DFT results

At the PBEsol level, Lu6TaO12 (space group #148) ((0001) biaxial strain, ε = -3%) shows a calculated band gap of 0.0 eV.
According to BEEF-vdW, ZrTi4Ir (space group #12) ((001) biaxial strain, ε = +2.25%) has a calculated band gap of 0.0 eV.
At the AM05 level, V3Nb3Ge2Si (space group #189) (spin-paired calculation) shows a calculated band gap of 0.0 eV.
According to r²SCAN+SOC, Au2ClF3 (space group #5) (+3.6% shear, axes [001] and [010]) (remark: doubtful: the gap is so narrow that the bands may be crossed or inverted) has a calculated band gap of 0.1 eV.
At the TM level, D022 VPt3 (ferromagnetic order) shows a calculated band gap of 0.0 eV.
According to HSE03, BaHgCu2P2 (space group #164) has a calculated band gap of 0.0 eV.
According to mBEEF, C26H12Se8 (space group #2) has a calculated band gap of 1.7 eV.
At the r2SCAN level, BaRh2Sn (space group #194) (-3% biaxial strain parallel to (10-10), zero out-of-plane strain) shows a calculated band gap of 0.0 eV.
At the PBEsol0 level, CsCaI3 (space group Cmcm) shows a calculated band gap of 5.2 eV.
At the HSE06 level, Hf2InTe4 (space group P2/m) (+3% uniaxial strain along [010], other dimensions held) shows a calculated band gap of 0.0 eV.
At the PBEsol level, Bi2Te3 (space group Fdd2) shows a calculated band gap of 0.3 eV. Experiment gives Bi2Te3 (trigonal, R-3m) a band gap of 0.13 eV.
According to PBEsol, TiSi2O6 (space group #5) has a calculated band gap of 4.3 eV.
At the r2SCAN level, TaReGe (space group #189) shows a calculated band gap of 0.0 eV.
According to PBEsol0, PbCd2S3 (space group #156) (using the PbCd2Se3 cell parameters) has a calculated band gap of 2.5 eV.
According to r2SCAN, YRu2GeC (space group #63) has a calculated band gap of 0.0 eV.
According to PBE0@PBE, CuAu-ordered InAlAs2 (space group #115) (at a pressure of 2 GPa) has a calculated band gap of 2.2 eV.
At the sX-LDA level, SnGeO4 (space group #65) (+2.4% biaxial strain parallel to (100), zero out-of-plane strain) shows a calculated band gap of 2.2 eV.
At the HSE06 level, Ca2OS (space group #122) shows a calculated band gap of 4.2 eV.
According to LDA, KBiN2 (space group #227) (using the KTaN2 cell parameters) has a calculated band gap of 0.0 eV.
According to HISS, C32H22Br2O2 (space group #2) (at a pressure of 2 GPa) has a calculated band gap of 4.0 eV.
According to PBEsol, NbIr (space group #123) has a calculated band gap of 0.0 eV. When NbIr (phase not stated) is measured, the band gap is 0 eV (a metal, no gap).
According to HSE12s+SOC, NiRuAl3 (space group #63) has a calculated band gap of 0.0 eV.
At the HSEsol level, Ta3Co7RuAl (space group #156) shows a calculated band gap of 0.0 eV.
According to HSE06, In2Ga3P5 (space group #8) (uniaxial strain ∥ [010]: +2.4%) has a calculated band gap of 1.9 eV. Measurements on Ga0.6In0.4P (alloy, F-43m) find a band gap of 1.85 eV (approximate; 30-35 nm film made by In ion implantation of GaP(111) and annealing).
At the HSE06 level, CoNiGe2Si2 (space group #160) shows a calculated band gap of 0.0 eV.
At the HSE06 level, cation-ordered rock-salt lithium orthoniobate shows a calculated band gap of 5.7 eV.
According to optB88-vdW, NiAg5 (space group #65) has a calculated band gap of 0.0 eV.
According to TM, MoPd4 (space group #139) has a calculated band gap of 0.0 eV.
At the HSE06 level, IrPb (space group #194) shows a calculated band gap of 0.0 eV.
According to PBEsol, Ga7AlTe2Se6 (space group #156) has a calculated band gap of 0.7 eV.
At the GW (G₀W₀@r²SCAN) level, PNO2F6 (space group #12) (at a pressure of 0.5 GPa) shows a calculated band gap of 9.7 eV.
At the HSE06+D3 level, 1T-HfS2 (space group P-3m1) (-1% uniaxial strain along [0001]) shows a calculated band gap of 1.9 eV. Measurements on unstrained HfS2 (P-3m1) find a band gap of 1.7 eV.